Within MACE-MPA-0 (machine-learned potential), chalcopyrite CuAlSe2 is found to have a cell volume per atom of 22.3 Å³/atom. Measurements on it find a volume of 21.54 Å³/atom (diffraction).